Calculated properties

## N2 S1 Ti2 [#36], -1% uniaxial strain along [001]
evGW0@PBEsol results
remark: doubtful: the step to a band edge, which was taken from another method's bands, may not hold here
theoretical E_gap: 3.05 eV

## N2 Nb1 Ta1 [#44], -3% biaxial strain in the (001) plane, other dimensions held
HSE06@PBE results
theoretical E_gap: 0.77 eV

## Cl2 Li5 P1 S4 [#38], -4.5% uniaxial strain along [010]
HSE06@PBE results
theoretical E_gap: 3.59 eV

## WO3 [R-3c]
PBEsol results
remark: doubtful: two programs disagree under PBEsol
theoretical E_gap: 0.58 eV
observed: WO3 (P21/c): band gap = 2.6 eV (bulk)

## Mn1 Rh2 Y1 [#123]
r2SCAN+SOC results
theoretical E_gap: 0.00 eV

## Zn₃N₂ (trizinc dinitride) [#69], -3.6% uniaxial strain along [001]
HSE06 results
remark: doubtful
theoretical E_gap: 0.37 eV
observed: Zn3N2 (cubic anti-bixbyite, Ia-3): optical gap = 1.32 eV (film, optical transmittance and reflectance)

## C10H10Cl2HgN6O2 [P-1]
M11 results
theoretical E_gap: 8.96 eV

## S2 Te1 Y2 [#139], on the lattice of Pr2S2Te
r2SCAN+SOC results
theoretical E_gap: 1.03 eV

## HfZrPdS6 [P1], -1% biaxial strain in the (010) plane
HSE06+D3 results
theoretical E_gap: 1.46 eV

## Ge2 O8 Si1 Sn1 [#65], -0.8% uniaxial strain along [010]
HSE06@PBE results
theoretical E_gap: 3.81 eV

## C2 Hf1 Se2 Ti3 [#156]
LDA results
theoretical E_gap: 0.00 eV

## Mg3 Se2 Te1 [#71]
HSE06 results
theoretical E_gap: 1.53 eV